Calculated properties

When a substitutional Se impurity at the I site (SeI) in a sheet of SrHI (site fraction 1/8) is calculated with HSE06 (remark: doubtful: two programs disagree under PBEsol), the maximum local spin moment is 0.703 μB. When a substitutional Mn impurity at the Mo site (MnMo) (site 2 of 2) in beta-MgMoO4 (site fraction 1/4) is calculated with HSE06 (remark: doubtful), the computed largest gap near EF is 2.151 eV. Experiment gives undoped MgMoO4 (C2/m) a band gap of 4.97 eV (single crystal, optical absorption edge). We ran AM05 on Ti2MnIr2NiAl2 [#115] and found that its electronic DOS in a window of about ±0.4 eV centered on the Fermi energy is 0.493 states/eV per atom. We ran GFN1-xTB (tight binding) on B7N4P3 [#44] and found that its bulk modulus K is 257 GPa. When a (110) slab of TiCo2Si (with a thickness of about 8 Å) is calculated with GGA-PBEsol, the electronic DOS in a window of about ±0.2 eV centered on the Fermi energy is 0.793 states/eV per atom and the electron spin polarization in an energy window around EF is 0.14 %. We ran r²SCAN on W substituting for Ti (4-fold site) in Ti8C4N [R-3m] (1 in 16) and found that its electronic DOS in a window of about ±0.4 eV centered on the Fermi energy is 0.458 states/eV per atom. We ran r2SCAN+rVV10 on FePt4Ni4 [#139] and found that its total magnetic moment per atom is 0.89 Bohr magnetons per atom. When the (10-10) face of BaRh2In [#194] (8.0 Å slab) is calculated with r²SCAN, the computed bandgap is 0.00 eV. When the (11-20) face of AlBAs2 [#160] (3.7 Å slab) is calculated with LDA, the ionisation energy is 5.64 eV. When the (110) surface of AgMnBr3 [C2/m] (11.5 Å film) is calculated with HISS, the computed bandgap is 4.39 eV. We ran r²SCAN on a substitutional Sb impurity at the Te site (SbTe) (site 1 of 2) in CdZn3S2Te2 [#156] (site fraction 1/8) and found that its energy of substitution is 1.48 eV. When a neutral Cu vacancy in AuCu2GeTe4 [I-42m] (32-atom cell) is calculated with r²SCAN, the average displacement of first-nearest-neighbor atoms away from the defect site is -0.114 angstrom and the greatest distance moved by any host atom is 0.126 angstrom.